First-principles data

Boltzmann equation in r²SCAN gives Sn3Ca9O2 (P-3m1) a share of the lattice thermal conductivity that is tunnelling between modes at 300 K by the Boltzmann equation in r2SCAN of 9.99 %, a ratio of the best direction's lattice thermal conductivity to the worst's at 300 K by the Boltzmann equation in r2SCAN of 1.09, a lattice thermal conductivity in its worst direction at 300 K by the Boltzmann equation in r2SCAN of 4.00 W/(m K), a mean width of the phonons, as a share of their frequency, at 300 K by the Boltzmann equation in r2SCAN of 1.88 % and a mean lattice thermal conductivity at 300 K by the Boltzmann equation in r2SCAN of 4.23 W/(m K). Boltzmann equation in r²SCAN gives 2H-gallium monophosphide a share of the lattice thermal conductivity that is tunnelling between modes at 300 K by the Boltzmann equation in r2SCAN of 0.04 %, a ratio of the best direction's lattice thermal conductivity to the worst's at 300 K by the Boltzmann equation in r2SCAN of 1.07, a lattice thermal conductivity in its worst direction at 300 K by the Boltzmann equation in r2SCAN of 103.86 W/(m K), a mean width of the phonons, as a share of their frequency, at 300 K by the Boltzmann equation in r2SCAN of 0.58 % and a mean lattice thermal conductivity in r2SCAN at 300 K of 108.7 W/(m K). Experiment gives GaP (F-43m) a thermal conductivity of 77 W/(m K) (300 K, handbook value). Boltzmann equation in r²SCAN predicts that Ga2GeTe (I-42d) has a share of the lattice thermal conductivity that is tunnelling between modes at 300 K by the Boltzmann equation in r2SCAN of 1.52 %, a ratio of the best direction's lattice thermal conductivity to the worst's at 300 K by the Boltzmann equation in r2SCAN of 1.10, a lattice thermal conductivity in r2SCAN at 300 K in the worst direction of 9.20 W/(m K), a mean width of the phonons, as a share of their frequency, at 300 K by the Boltzmann equation in r2SCAN of 0.93 % and a mean lattice thermal conductivity at 300 K by the Boltzmann equation in r2SCAN of 9.80 W/(m K). Boltzmann equation in r²SCAN+rVV10 gives ordered Mg0.75Cd0.25Se (P-43m) a share of the lattice thermal conductivity that is tunnelling between modes at 300 K by the Boltzmann equation in r2SCAN of 1.50 %, a ratio of the best direction's lattice thermal conductivity to the worst's at 300 K by the Boltzmann equation in r2SCAN of 1.00, a lattice thermal conductivity in r2SCAN with dispersion forces at 300 K in the worst direction of 8.50 W/(m K), a mean width of the phonons, as a share of their frequency, at 300 K by the Boltzmann equation in r2SCAN of 0.84 % and a mean lattice thermal conductivity at 300 K by the Boltzmann equation in r2SCAN of 8.50 W/(m K). Boltzmann equation in r²SCAN+rVV10 predicts that orthorhombic magnesium germanium nitride has a share of the lattice thermal conductivity that is tunnelling between modes at 300 K by the Boltzmann equation in r2SCAN of 0.40 %, a ratio of the best direction's lattice thermal conductivity to the worst's at 300 K by the Boltzmann equation in r2SCAN of 1.09, a lattice thermal conductivity in its worst direction at 300 K by the Boltzmann equation in r2SCAN of 63.21 W/(m K), a mean width of the phonons, as a share of their frequency, at 300 K by the Boltzmann equation in r2SCAN of 0.40 % and a mean lattice thermal conductivity at 300 K by the Boltzmann equation in r2SCAN of 66.33 W/(m K). Boltzmann equation in r²SCAN gives zinc-blende ZnS (F-43m) a share of the lattice thermal conductivity that is tunnelling between modes at 300 K by the Boltzmann equation in r2SCAN of 1.00 %, a ratio of the best direction's lattice thermal conductivity to the worst's at 300 K by the Boltzmann equation in r2SCAN of 1.00, a lattice thermal conductivity in its worst direction at 300 K by the Boltzmann equation in r2SCAN of 36.18 W/(m K), a mean width of the phonons, as a share of their frequency, at 300 K by the Boltzmann equation in r2SCAN of 1.80 %, a mean lattice thermal conductivity at 300 K by the Boltzmann equation in r2SCAN of 36.18 W/(m K) and a mean lattice thermal conductivity in r2SCAN at 300 K in grains of 20 nm of 4.83 W/(m K). Experimentally, it has a thermal conductivity of 27 W/(m K) (300 K). Boltzmann equation in r²SCAN gives ordered Ga1.5Al0.5O3 (P-1) a share of the lattice thermal conductivity that is tunnelling between modes at 300 K by the Boltzmann equation in r2SCAN of 3.00 %, a ratio of the best direction's lattice thermal conductivity to the worst's at 300 K by the Boltzmann equation in r2SCAN of 1.32, a lattice thermal conductivity in its worst direction at 300 K by the Boltzmann equation in r2SCAN of 13.25 W/(m K), a mean width of the phonons, as a share of their frequency, at 300 K by the Boltzmann equation in r2SCAN of 1.10 % and a mean lattice thermal conductivity in r2SCAN at 300 K of 15.73 W/(m K). Boltzmann equation in r²SCAN predicts that CaTi2SnO6 (Amm2) has a share of the lattice thermal conductivity that is tunnelling between modes at 300 K by the Boltzmann equation in r2SCAN of 9.18 %, a ratio of the best direction's lattice thermal conductivity to the worst's at 300 K by the Boltzmann equation in r2SCAN of 2.02, a lattice thermal conductivity in its worst direction at 300 K by the Boltzmann equation in r2SCAN of 3.37 W/(m K), a mean width of the phonons, as a share of their frequency, at 300 K by the Boltzmann equation in r2SCAN of 2.48 %, a mean lattice thermal conductivity at 300 K by the Boltzmann equation in r2SCAN of 5.21 W/(m K) and a mean lattice thermal conductivity in r2SCAN at 300 K in grains of 20 nm of 2.87 W/(m K). Boltzmann equation in r²SCAN+D4 gives SiTeS (P21/c) a share of the lattice thermal conductivity that is tunnelling between modes at 300 K by the Boltzmann equation in r2SCAN of 2.00 %, a mean lattice thermal conductivity at 300 K by the Boltzmann equation in r2SCAN of 3.26 W/(m K), a mean width of the phonons, as a share of their frequency, in r2SCAN with dispersion forces at 300 K of 0.9 %, a lattice thermal conductivity in its worst direction at 300 K by the Boltzmann equation in r2SCAN of 1.23 W/(m K) and a ratio of the lattice thermal conductivity in r2SCAN with dispersion forces at 300 K in the best direction to that in the worst of 4.21. Boltzmann equation in r²SCAN gives InZn2AgTe4 (I-42m) a share of the lattice thermal conductivity that is tunnelling between modes at 300 K by the Boltzmann equation in r2SCAN of 2.00 %, a ratio of the best direction's lattice thermal conductivity to the worst's at 300 K by the Boltzmann equation in r2SCAN of 1.07, a lattice thermal conductivity in its worst direction at 300 K by the Boltzmann equation in r2SCAN of 3.63 W/(m K), a mean width of the phonons, as a share of their frequency, at 300 K by the Boltzmann equation in r2SCAN of 1.70 % and a mean lattice thermal conductivity in r2SCAN at 300 K of 3.8 W/(m K). Boltzmann equation in r²SCAN gives chalcopyrite copper gallium ditelluride a share of the lattice thermal conductivity that is tunnelling between modes at 300 K by the Boltzmann equation in r2SCAN of 1.25 %, a ratio of the best direction's lattice thermal conductivity to the worst's at 300 K by the Boltzmann equation in r2SCAN of 1.00, a lattice thermal conductivity in its worst direction at 300 K by the Boltzmann equation in r2SCAN of 11.86 W/(m K), a mean width of the phonons, as a share of their frequency, in r2SCAN at 300 K of 1.0 % and a mean lattice thermal conductivity in r2SCAN at 300 K of 11.86 W/(m K). In the lab, CuGaTe2 (I-42d) shows a thermal conductivity of 0.064 W/(cm K) (chalcopyrite). Boltzmann equation in r²SCAN gives AlAs (aluminium arsenide) a share of the lattice thermal conductivity that is tunnelling between modes at 300 K by the Boltzmann equation in r2SCAN of 0.00 %, a ratio of the best direction's lattice thermal conductivity to the worst's at 300 K by the Boltzmann equation in r2SCAN of 1.00, a lattice thermal conductivity in its worst direction at 300 K by the Boltzmann equation in r2SCAN of 101.92 W/(m K), a mean width of the phonons, as a share of their frequency, at 300 K by the Boltzmann equation in r2SCAN of 0.30 % and a mean lattice thermal conductivity in r2SCAN at 300 K of 102.0 W/(m K). Experiment gives AlAs (F-43m) a thermal conductivity of 91 W/(m K) (300 K, handbook value). Boltzmann equation in r²SCAN gives Sr3As4 (Fdd2) a share of the lattice thermal conductivity that is tunnelling between modes at 300 K by the Boltzmann equation in r2SCAN of 9.06 %, a ratio of the best direction's lattice thermal conductivity to the worst's at 300 K by the Boltzmann equation in r2SCAN of 1.12, a lattice thermal conductivity in its worst direction at 300 K by the Boltzmann equation in r2SCAN of 1.55 W/(m K), a mean width of the phonons, as a share of their frequency, at 300 K by the Boltzmann equation in r2SCAN of 1.72 %, a mean lattice thermal conductivity at 300 K by the Boltzmann equation in r2SCAN of 1.63 W/(m K) and a mean lattice thermal conductivity in r2SCAN at 300 K in grains of 50 nm of 1 W/(m K). Boltzmann equation in r²SCAN predicts that Bi2O2(SO4) (C2/c) has a share of the lattice thermal conductivity that is tunnelling between modes at 300 K by the Boltzmann equation in r2SCAN of 35.74 %, a ratio of the best direction's lattice thermal conductivity to the worst's at 300 K by the Boltzmann equation in r2SCAN of 1.97, a lattice thermal conductivity in its worst direction at 300 K by the Boltzmann equation in r2SCAN of 0.88 W/(m K), a mean width of the phonons, as a share of their frequency, at 300 K by the Boltzmann equation in r2SCAN of 6.76 % and a mean lattice thermal conductivity in r2SCAN at 300 K of 1.28 W/(m K). Boltzmann equation in r²SCAN+rVV10 predicts that CaGaAlSe4 (I-4) has a share of the lattice thermal conductivity that is tunnelling between modes at 300 K by the Boltzmann equation in r2SCAN of 27.00 %, a ratio of the best direction's lattice thermal conductivity to the worst's at 300 K by the Boltzmann equation in r2SCAN of 1.83, a lattice thermal conductivity in its worst direction at 300 K by the Boltzmann equation in r2SCAN of 0.46 W/(m K), a mean width of the phonons, as a share of their frequency, at 300 K by the Boltzmann equation in r2SCAN of 7.80 % and a mean lattice thermal conductivity in r2SCAN with dispersion forces at 300 K of 0.72 W/(m K). Boltzmann equation in r²SCAN predicts that In2Sr3P4 (C2/c) has a share of the lattice thermal conductivity that is tunnelling between modes at 300 K by the Boltzmann equation in r2SCAN of 16.26 %, a ratio of the best direction's lattice thermal conductivity to the worst's at 300 K by the Boltzmann equation in r2SCAN of 1.26, a lattice thermal conductivity in its worst direction at 300 K by the Boltzmann equation in r2SCAN of 1.07 W/(m K), a mean width of the phonons, as a share of their frequency, at 300 K by the Boltzmann equation in r2SCAN of 2.97 % and a mean lattice thermal conductivity in r2SCAN at 300 K of 1.18 W/(m K). Boltzmann equation in r²SCAN predicts that Sc4Y3LaO12 (Pm) has a share of the lattice thermal conductivity that is tunnelling between modes at 300 K by the Boltzmann equation in r2SCAN of 20.23 %, a ratio of the best direction's lattice thermal conductivity to the worst's at 300 K by the Boltzmann equation in r2SCAN of 1.10, a lattice thermal conductivity in its worst direction at 300 K by the Boltzmann equation in r2SCAN of 2.84 W/(m K), a mean width of the phonons, as a share of their frequency, in r2SCAN at 300 K of 3.5 % and a mean lattice thermal conductivity at 300 K by the Boltzmann equation in r2SCAN of 2.99 W/(m K). Boltzmann equation in r²SCAN predicts that akimotoite (MgSiO3) (R-3) has a share of the lattice thermal conductivity that is tunnelling between modes at 300 K by the Boltzmann equation in r2SCAN of 1.86 %, a ratio of the best direction's lattice thermal conductivity to the worst's at 300 K by the Boltzmann equation in r2SCAN of 1.40, a lattice thermal conductivity in its worst direction at 300 K by the Boltzmann equation in r2SCAN of 20.13 W/(m K), a mean width of the phonons, as a share of their frequency, at 300 K by the Boltzmann equation in r2SCAN of 0.87 % and a mean lattice thermal conductivity in r2SCAN at 300 K of 25.4 W/(m K). As measured, MgSiO3 (enstatite, Pbca) has a thermal conductivity of 4.34 W/(m K) (293 K). Boltzmann equation in r²SCAN gives ScY2N3 (P-3m1) a share of the lattice thermal conductivity that is tunnelling between modes at 300 K by the Boltzmann equation in r2SCAN of 4.01 %, a ratio of the best direction's lattice thermal conductivity to the worst's at 300 K by the Boltzmann equation in r2SCAN of 1.08, a lattice thermal conductivity in its worst direction at 300 K by the Boltzmann equation in r2SCAN of 11.27 W/(m K), a mean width of the phonons, as a share of their frequency, at 300 K by the Boltzmann equation in r2SCAN of 2.13 % and a mean lattice thermal conductivity at 300 K by the Boltzmann equation in r2SCAN of 11.84 W/(m K). Boltzmann equation in r²SCAN predicts that InSiO3 (P-31m) has a share of the lattice thermal conductivity that is tunnelling between modes at 300 K by the Boltzmann equation in r2SCAN of 1.00 %, a ratio of the best direction's lattice thermal conductivity to the worst's at 300 K by the Boltzmann equation in r2SCAN of 1.09, a lattice thermal conductivity in its worst direction at 300 K by the Boltzmann equation in r2SCAN of 21.09 W/(m K), a mean width of the phonons, as a share of their frequency, at 300 K by the Boltzmann equation in r2SCAN of 1.40 %, a mean lattice thermal conductivity at 300 K by the Boltzmann equation in r2SCAN of 21.75 W/(m K) and a mean lattice thermal conductivity in r2SCAN at 300 K in grains of 20 nm of 4 W/(m K). Boltzmann equation in r²SCAN predicts that ilmenite magnesium metastannate has a share of the lattice thermal conductivity that is tunnelling between modes at 300 K by the Boltzmann equation in r2SCAN of 2.05 %, a ratio of the best direction's lattice thermal conductivity to the worst's at 300 K by the Boltzmann equation in r2SCAN of 1.07, a lattice thermal conductivity in its worst direction at 300 K by the Boltzmann equation in r2SCAN of 13.12 W/(m K), a mean width of the phonons, as a share of their frequency, at 300 K by the Boltzmann equation in r2SCAN of 1.25 %, a mean lattice thermal conductivity at 300 K by the Boltzmann equation in r2SCAN of 13.76 W/(m K) and a mean lattice thermal conductivity in r2SCAN at 300 K in grains of 20 nm of 4.07 W/(m K). Experimentally, MgSnO3 (phase not stated) has a thermal conductivity of 0.0761 W/(cm K) (317.3 K, bulk density 5.18 g/cm3, water absorption 0.26%). Boltzmann equation in r²SCAN predicts that MgCaS2 (R-3m) has a share of the lattice thermal conductivity that is tunnelling between modes at 300 K by the Boltzmann equation in r2SCAN of 2.75 %, a ratio of the best direction's lattice thermal conductivity to the worst's at 300 K by the Boltzmann equation in r2SCAN of 1.17, a lattice thermal conductivity in its worst direction at 300 K by the Boltzmann equation in r2SCAN of 8.93 W/(m K), a mean width of the phonons, as a share of their frequency, at 300 K by the Boltzmann equation in r2SCAN of 1.33 % and a mean lattice thermal conductivity in r2SCAN at 300 K of 9.44 W/(m K). Boltzmann equation in r²SCAN predicts that TlLaSe2 (R-3m) has a share of the lattice thermal conductivity that is tunnelling between modes at 300 K by the Boltzmann equation in r2SCAN of 6.44 %, a ratio of the best direction's lattice thermal conductivity to the worst's at 300 K by the Boltzmann equation in r2SCAN of 1.63, a lattice thermal conductivity in its worst direction at 300 K by the Boltzmann equation in r2SCAN of 0.77 W/(m K), a mean width of the phonons, as a share of their frequency, in r2SCAN at 300 K of 3.7 % and a mean lattice thermal conductivity in r2SCAN at 300 K of 1.09 W/(m K). Boltzmann equation in r²SCAN predicts that Al5CuSe8 (F-43m) has a share of the lattice thermal conductivity that is tunnelling between modes at 300 K by the Boltzmann equation in r2SCAN of 5.98 %, a ratio of the best direction's lattice thermal conductivity to the worst's at 300 K by the Boltzmann equation in r2SCAN of 1.00, a lattice thermal conductivity in its worst direction at 300 K by the Boltzmann equation in r2SCAN of 5.62 W/(m K), a mean width of the phonons, as a share of their frequency, at 300 K by the Boltzmann equation in r2SCAN of 2.10 %, a mean lattice thermal conductivity at 300 K by the Boltzmann equation in r2SCAN of 5.62 W/(m K) and a mean lattice thermal conductivity in r2SCAN at 300 K in grains of 20 nm of 1.83 W/(m K). Boltzmann equation in r²SCAN predicts that spinel Sn3N4 (Fd-3m) has a share of the lattice thermal conductivity that is tunnelling between modes at 300 K by the Boltzmann equation in r2SCAN of 1.61 %, a ratio of the best direction's lattice thermal conductivity to the worst's at 300 K by the Boltzmann equation in r2SCAN of 1.00, a lattice thermal conductivity in its worst direction at 300 K by the Boltzmann equation in r2SCAN of 43.28 W/(m K), a mean width of the phonons, as a share of their frequency, at 300 K by the Boltzmann equation in r2SCAN of 0.69 % and a mean lattice thermal conductivity in r2SCAN at 300 K of 43.3 W/(m K). Boltzmann equation in r²SCAN gives spinel cadmium indium oxide a share of the lattice thermal conductivity that is tunnelling between modes at 300 K by the Boltzmann equation in r2SCAN of 3.00 %, a ratio of the best direction's lattice thermal conductivity to the worst's at 300 K by the Boltzmann equation in r2SCAN of 1.00, a lattice thermal conductivity in its worst direction at 300 K by the Boltzmann equation in r2SCAN of 16.51 W/(m K), a mean width of the phonons, as a share of their frequency, at 300 K by the Boltzmann equation in r2SCAN of 1.40 %, a mean lattice thermal conductivity at 300 K by the Boltzmann equation in r2SCAN of 16.51 W/(m K) and a mean lattice thermal conductivity in r2SCAN at 300 K in grains of 20 nm of 3.91 W/(m K). Boltzmann equation in r²SCAN+rVV10 predicts that In3ScS6 (R3) has a share of the lattice thermal conductivity that is tunnelling between modes at 300 K by the Boltzmann equation in r2SCAN of 8.00 %, a ratio of the best direction's lattice thermal conductivity to the worst's at 300 K by the Boltzmann equation in r2SCAN of 1.19, a lattice thermal conductivity in its worst direction at 300 K by the Boltzmann equation in r2SCAN of 2.83 W/(m K), a mean width of the phonons, as a share of their frequency, at 300 K by the Boltzmann equation in r2SCAN of 2.80 % and a mean lattice thermal conductivity at 300 K by the Boltzmann equation in r2SCAN of 3.00 W/(m K). Boltzmann equation in r²SCAN gives GaBe2CuS4 (I-42m) a share of the lattice thermal conductivity that is tunnelling between modes at 300 K by the Boltzmann equation in r2SCAN of 0.75 %, a ratio of the best direction's lattice thermal conductivity to the worst's at 300 K by the Boltzmann equation in r2SCAN of 1.23, a lattice thermal conductivity in its worst direction at 300 K by the Boltzmann equation in r2SCAN of 17.47 W/(m K), a mean width of the phonons, as a share of their frequency, at 300 K by the Boltzmann equation in r2SCAN of 0.78 % and a mean lattice thermal conductivity at 300 K by the Boltzmann equation in r2SCAN of 20.10 W/(m K). Boltzmann equation in r²SCAN predicts that Sr5P8 (C2/m) has a share of the lattice thermal conductivity that is tunnelling between modes at 300 K by the Boltzmann equation in r2SCAN of 5.04 %, a ratio of the best direction's lattice thermal conductivity to the worst's at 300 K by the Boltzmann equation in r2SCAN of 1.19, a lattice thermal conductivity in its worst direction at 300 K by the Boltzmann equation in r2SCAN of 2.42 W/(m K), a mean width of the phonons, as a share of their frequency, at 300 K by the Boltzmann equation in r2SCAN of 2.02 % and a mean lattice thermal conductivity at 300 K by the Boltzmann equation in r2SCAN of 2.61 W/(m K). Boltzmann equation in r²SCAN+rVV10 predicts that Mg3HgS4 (P-43m) has a share of the lattice thermal conductivity that is tunnelling between modes at 300 K by the Boltzmann equation in r2SCAN of 4.02 %, a ratio of the best direction's lattice thermal conductivity to the worst's at 300 K by the Boltzmann equation in r2SCAN of 1.00, a lattice thermal conductivity in its worst direction at 300 K by the Boltzmann equation in r2SCAN of 5.15 W/(m K), a mean width of the phonons, as a share of their frequency, at 300 K by the Boltzmann equation in r2SCAN of 1.68 % and a mean lattice thermal conductivity at 300 K by the Boltzmann equation in r2SCAN of 5.15 W/(m K). Boltzmann equation in r²SCAN predicts that OsGe (P213) has a share of the lattice thermal conductivity that is tunnelling between modes at 300 K by the Boltzmann equation in r2SCAN of 0.96 %, a ratio of the best direction's lattice thermal conductivity to the worst's at 300 K by the Boltzmann equation in r2SCAN of 1.00, a lattice thermal conductivity in its worst direction at 300 K by the Boltzmann equation in r2SCAN of 9.03 W/(m K), a mean width of the phonons, as a share of their frequency, at 300 K by the Boltzmann equation in r2SCAN of 0.70 % and a mean lattice thermal conductivity in r2SCAN at 300 K of 9 W/(m K). Boltzmann equation in r²SCAN predicts that wurtzite-stannite copper cadmium germanium sulfide has a share of the lattice thermal conductivity that is tunnelling between modes at 300 K by the Boltzmann equation in r2SCAN of 2.77 %, a ratio of the best direction's lattice thermal conductivity to the worst's at 300 K by the Boltzmann equation in r2SCAN of 1.29, a lattice thermal conductivity in its worst direction at 300 K by the Boltzmann equation in r2SCAN of 3.78 W/(m K), a mean width of the phonons, as a share of their frequency, at 300 K by the Boltzmann equation in r2SCAN of 2.71 % and a mean lattice thermal conductivity at 300 K by the Boltzmann equation in r2SCAN of 4.46 W/(m K).